First-principles data

We ran vdW-DF-cx on Zn2SSe in P-4m2 and found that its atomic volume is 21.0 A^3/atom.
When Cu1 In2 Te4 in I4̄, no. 82 (-1% biaxial strain parallel to (100)) is calculated with MACE-MPA-0 (machine-learned potential), the atomic volume is 33.5 A^3/atom.
We ran PBE on yttrium scandate in Pm3̄m, no. 221 and found that its atomic volume is 12.9 A^3/atom.
We ran PBE on Cd1 Mn1 Te2 in R3m, no. 160 (remark: not the ground state) and found that its atomic volume is 34.1 A^3/atom.
When ordered Si₀.₅Ge₀.₂₅Sn₀.₂₅ in Pmm2, no. 25 (+3% biaxial strain parallel to (001)) is calculated with GFN1-xTB (tight binding), the atomic volume is 25.2 A^3/atom.
When LiI (Fm-3m) at ambient pressure is measured, the volume is 27.00 Å³/atom (diffraction). When cubic lithium iodide (2 GPa) is calculated with PBE, the atomic volume is 25.1 A^3/atom.
We ran PBEsol on ordered Sn₀.₅Ge₀.₅S₂ in P4̄2₁m, no. 113 and found that its atomic volume is 21.4 A^3/atom.
Experimentally, unstrained Nb3Au (Pm-3n) has a volume of 17.56 Å³/atom (diffraction). We ran PET-OMAD-S (machine-learned potential) on A15 Nb₃Au (under uniaxial strain of +1.5% in the [110] direction) and found that its atomic volume is 17.4 A^3/atom.
We ran CHGNet 0.3.0 (machine-learned potential) on diniobium carbide in P3̄m1, no. 164 (6 GPa) and found that its atomic volume is 13.9 A^3/atom.
We ran MEAM (force field) on B33 CuZr (under uniaxial strain of +1% in the [001] direction) (remark: doubtful: it relaxed to a cell whose proportions differ from the given one's by over 8%) and found that its atomic volume is 17.6 A^3/atom.
When AuBiNF in P3m1 is calculated with PBE+D3(BJ), the atomic volume is 18.7 A^3/atom.
We ran PBEsol on Nb1 Si4 Ta2 Zr1 in Pmmm, no. 47 and found that its atomic volume is 15.9 A^3/atom.